Crystal	Symmetry	System	Theory	Remark	Result	experimental value
YTlSSe	P6̄m2	-	PET-MAD-S 1.6 (machine-learned potential)	-	volume 27.7 Å³/atom	-
AgAuZnGeTe₄	I4̄	lattice fixed to that of AgAuCdGeTe₄	PET-MAD-S 1.6 (machine-learned potential)	without LO-TO splitting	highest zone-center phonon frequency 188 cm-1	-
VCr₂Co₆Al₃	Immm	-	r2SCAN meta-GGA	-	mean distance from V to its 8 nearest neighbours 2.436 Å	-
AlRhF₆	R3̄	-	HSE06 hybrid DFT	-	formation energy -2.74 eV/atom	-
ordered AgBTe₁.₅Se₀.₅	C2	-	MGGAC	-	mean electron effective mass 0.34 m_e	-
Ba₂SnO₄	Pbam	-	r2SCAN meta-GGA	-	hole mass (harmonic mean over directions) 1.793 m_e	-
CdGe2Br6	C2/m	-	HSE06 hybrid DFT	-	calculated smallest direct gap 3.380 eV	-
MgZn4Te4S	I-4	-	WC	-	calculated band gap 1.29 eV	-
InTe	C2/m	-	r2SCAN+D3(BJ)	-	calculated band gap 0.65 eV	InTe (tetragonal TlSe-type, I4/mcm): band gap = 0.4 eV (77 K, scanning tunnelling spectroscopy)
Rb2SiSe3	P-1	-	r2SCAN meta-GGA	-	density 3.554 g/cm³; mean distance to the nearest neighbour 2.652 Å; lattice constant a 7.154 Å; lattice constant b 7.758 Å; lattice constant c 8.988 Å; mean distance from Rb to its 8 nearest neighbours 3.687 Å	-
CsCuTe	P-6m2	-	SCAN	-	calculated smallest direct gap 0.847 eV	-
ordered Ga₀.₅Al₀.₅O	R3̄m	+1.2% uniaxial strain parallel to [11̄00]	PET-MAD-S 1.6 (machine-learned potential)	without LO-TO splitting	highest zone-center phonon frequency 772 cm-1	-
CdHgZn₅S₇	R3m	-	r2SCAN+D3(BJ)+SOC	doubtful: it includes the strain energy of another functional's geometry	formation energy -0.87 eV/atom	-
AgIn2NiBiSb	C2	at 4 GPa	DFT (PBEsol)	-	lowest optical phonon at the zone centre (negative if imaginary) 39.42 cm⁻¹	-
Ir₃Zn	Cmmm	-	r2SCAN meta-GGA	-	lattice constant a 5.396 Å; lattice constant b 7.676 Å; lattice constant c 2.713 Å; density 18.97 g/cm³; mean distance to the nearest neighbour 2.698 Å	-
CsCl-type NiMn	-	+4.5% uniaxial strain parallel to [111]	r2SCAN meta-GGA	-	lowest optical phonon at the zone centre (negative if imaginary) 220.5 cm⁻¹	-
ordered In₀.₅Al₀.₅N	P3m1	-1% isotropic strain within the (112̄0) plane	PBEsol on HSE06 bands+SOC	-	electron mobility at 300 K (mean over directions) 919.5 cm²/(V s); electron mobility at 300 K (in the strained plane, on average) 908.3 cm²/(V s); electron mobility at 300 K (normal to the strained plane) 941.8 cm²/(V s); hole mobility at 300 K (mean over directions) 53.84 cm²/(V s); hole mobility at 300 K (in the strained plane, on average) 61.41 cm²/(V s); hole mobility at 300 K (normal to the strained plane) 38.71 cm²/(V s)	-
ThCr2Si2-type GdIr₂Si₂	-	+2% isotropic strain within the (001) plane	rev-vdW-DF2+U+SOC	-	net magnetic moment 0.00 μB/atom	-
Ru₇Cu	Cmm2	-	DFT-LDA	-	calculated band gap 0.00 eV	-
HfTaSi₂C₄	P3m1	-	HSE06 hybrid DFT	-	lowest optical phonon at the zone centre (negative if imaginary) 57.44 cm⁻¹	-
ordered ZrTe₀.₇₅S₀.₂₅	Pm	-	DFT (PBEsol)	-	bulk modulus 99 GPa	-
MgLaPdAg	R3m	-	SevenNet-0 (machine-learned potential)	-	lowest optical phonon at the zone centre (negative if imaginary) 75.49 cm⁻¹	-
La2PtPb3	Imm2	-	DFT (PBEsol)	-	lowest optical phonon at the zone centre (negative if imaginary) -31.82 cm⁻¹	-
CsCa₂InCl₆	R3	-	DFT-LDA	-	volume 28.2 Å³/atom	-
ordered In₀.₆Ga₀.₄P₀.₆As₀.₄	Imm2	(001) biaxial strain, ε_∥ = +2%, ε_⊥ = 0	r2SCAN meta-GGA	-	calculated smallest direct gap 0.578 eV	-
TaNbWMo	I4/mmm	-1.5% biaxial strain in the (001) plane, other dimensions held	optPBE-vdW	-	density of states within about 0.2 eV of the Fermi level 0.606 states/eV per atom; energy relative to the unstrained cell 13.88 meV/atom; mean in-plane stress, positive in tension -8.607 GPa	-
alpha′-Ag₃In	-	-0.5% uniaxial strain parallel to [111]	r2SCAN meta-GGA	doubtful: the k-mesh, or the interpolation on it, may be too coarse	lattice constant a 4.188 Å; density 9.912 g/cm³; mean distance to the nearest neighbour 2.954 Å; shortest distance from Ag to its first shell of neighbours 2.954 Å; longest distance from Ag to its first shell of neighbours 2.969 Å; mean transverse strain 0.232 %	unstrained Ag3In (Pm-3m): a = 4.144 Å (diffraction)
Ag2Zn2In2Te3Se3	P1	-	r2SCAN meta-GGA	-	mean distance from Se to its 4 nearest neighbours 2.613 Å	-
gamma2′-AuCd	-	-	HSE12	-	volume 18.9 Å³/atom	volume = 18.27 Å³/atom (diffraction)
Ti₆Al₂As	P6̄2m	-	r2SCAN meta-GGA	-	density 4.619 g/cm³; mean distance to the nearest neighbour 2.646 Å; lattice constant a 7.215 Å; lattice constant c 3.318 Å; mean distance from the Al site to its 9 nearest neighbours 2.743 Å	-
IrPTe	P2₁3	-	HSE06 hybrid DFT	-	calculated smallest direct gap 2.279 eV; hole mass (harmonic mean over directions) 0.310 m_e; shear modulus (Hill average) 119.7 GPa; Young's modulus (Hill average) 293.1 GPa; elastic constant C11 385.6 GPa; elastic constant C12 73.55 GPa	-
CdSc₂O	R3m	-	DFT (PBEsol)	-	volume 16.2 Å³/atom	-